Simulation summary

Q: What does HSE06 give for Cd2ZnSSe2 in Cmc21?
A: The theoretical lowest direct band-gap energy E_dir is 1.993 eV.

Q: What does LDA give for Si in C2/m (ε_biax = +3.6% in the (010) plane)?
A: The electron effective mass is 0.26 m0.
In experiments on unstrained Si (phase not stated), the electron mass is 0.19 m_e (light electrons (smaller of two masses)).

Task: estimate the SevenNet-l3i5 (machine-learned potential) result for Sr2PbO4-type Cd2SnO4.
Answer: E_f -1.3 eV per atom

Q: What does MS2 give for CsGeO6Br in P312 (with the lattice vectors of CsGeO6I)?
A: The theoretical lowest direct band-gap energy E_dir is 1.975 eV.

Task: estimate the AM05 result for Rb3RhH6 in Fm-3m.
Answer: E_f -0.4 eV per atom

Task: estimate the CHGNet 0.3.0 (machine-learned potential) result for BaCrO4 in I41/a (at 5 GPa).
Answer: volume per atom 15 Å³ per atom
Measurements on BaCrO4 (Pnma) at ambient pressure find a volume of 15.38 Å³/atom (diffraction).

Task: estimate the PBEsol+DMFT result for NiSiP2 in Ima2.
Answer: theoretical Eg 0.0 eV

Q: What does SG4 give for In3Al2P2N2As in Pm (+3% uniaxial strain along [001], other dimensions held)?
A: The strain-induced change in total energy is 8.252 meV per atom and the uniaxial stress (+ tensile, − compressive) is 4.585 GPa.

Task: estimate the r2SCAN0 result for BeZn3TeS3 in R3m (Cm chemical order, 50% hetero-pairs).
Answer: median energy of optical excitations 7.888 eV

Q: What does SevenNet-l3i5 (machine-learned potential) give for BaCu2Ge in P63/mmc (remark: without LO-TO splitting)?
A: The maximum zone-center phonon frequency (no LO-TO splitting) is 197 cm⁻¹.

Task: estimate the PBEsol result for CaTcF6 in R-3.
Answer: unit-cell parameter a 5.882 angstrom, lattice parameter c 14.41 angstrom, ρ 2.908 g/cm3, mean nearest-neighbor separation 1.965 angstrom, minimum first-shell distance around Tc 1.926 angstrom and distance from Tc to its farthest first-shell neighbor 1.926 angstrom

Q: What does rVV10 give for FeV2TeSe5 in Cm?
A: The volume per atom is 22 Å³ per atom.